With DFT-HSE06, we obtain for cubic Rb2LiAmBr6 [Fm-3m] a calculated least direct gap of 2.49 eV. With DFT-HSE06, we obtain for orthorhombic Na5PS4F2 [Amm2] a calculated least direct gap of 3.77 eV and a calculated band gap with spin-orbit coupling of 3.68 eV. With DFT-HSE06, we obtain for orthorhombic Bi2CuSbSe5 [Cmc2_1] a calculated least direct gap of 0.66 eV, a calculated band gap with spin-orbit coupling of 0.22 eV and a calculated least direct gap with spin-orbit coupling of 0.22 eV. Calculations on cubic CuIn5Se8 [F-43m] with DFT-HSE06 yield a calculated least direct gap of 0.47 eV, a calculated band gap with spin-orbit coupling of 0.27 eV and a calculated least direct gap with spin-orbit coupling of 0.38 eV. In the lab, CuIn5Se8 (P-42m) shows a band gap of 1.32 eV (film). In the lab, CuIn5Se8 (phase not stated) shows a band gap of 1.15 eV. Calculations on RbSrAsS4 [P21/m] with DFT-HSE06 yield a calculated least direct gap of 3.11 eV and a calculated band gap with spin-orbit coupling of 3.11 eV. Calculations on hexagonal SrGaSbO [P6_3mc] with GW (G0W0@r2SCAN) yield a calculated least direct gap of 2.30 eV, a quasiparticle weight at valence top of 0.78, a quasiparticle weight at conduction bottom of 0.79, a calculated band gap with spin-orbit coupling of 1.79 eV and a calculated least direct gap with spin-orbit coupling of 2.09 eV. With DFT-HSE06, we obtain for NaScSi2O6 pyroxene a calculated least direct gap of 7.24 eV and a calculated band gap with spin-orbit coupling of 7.07 eV. Calculations on monoclinic Bi2InS4Cl [C2/m] with DFT-HSE06 yield a calculated least direct gap of 2.41 eV, a calculated band gap with spin-orbit coupling of 2.09 eV and a calculated least direct gap with spin-orbit coupling of 2.16 eV. Calculations on orthorhombic Y4CrOS6 [Pmn2_1] with DFT-HSE06 yield a calculated least direct gap of 2.17 eV. With DFT-HSE06, we obtain for triclinic Tl2GaTiCl6 [P-1] a calculated least direct gap of 2.60 eV and a calculated band gap with spin-orbit coupling of 2.44 eV. Calculations on Ti2Ni2AlBi [I-42d] with DFT-HSE06 yield a calculated least direct gap of 0.66 eV, a calculated band gap with spin-orbit coupling of 0.66 eV and a calculated least direct gap with spin-orbit coupling of 0.66 eV. With DFT-HSE06, we obtain for rhombohedral Ac6TcO12 [R-3] a calculated least direct gap of 1.62 eV. With DFT-HSE06, we obtain for tetragonal BiFeO3 a calculated least direct gap of 3.21 eV and a calculated band gap with spin-orbit coupling of 2.47 eV. Calculations on ZnFeSnO4 [P4122] with r2SCAN+U yield a calculated least direct gap of 0.94 eV and a calculated band gap with spin-orbit coupling of 0.79 eV. With DFT-HSE06, we obtain for trigonal Ga4V2O9 [P-3c1] a calculated least direct gap of 2.50 eV. With r2SCAN+rVV10, we obtain for orthorhombic Ba2AlTiTe5 [Cmc2_1] a calculated least direct gap of 0.76 eV and a calculated band gap with spin-orbit coupling of 0.72 eV.